Crystal  System  Method  Volume [Å³/atom]  expt.
palmierite-type strontium orthovanadate  +0.75% uniaxial strain along [1-100]  PBEsol  13.9  unstrained Sr3V2O8 (R-3m): volume = 14.10 Å³/atom (diffraction)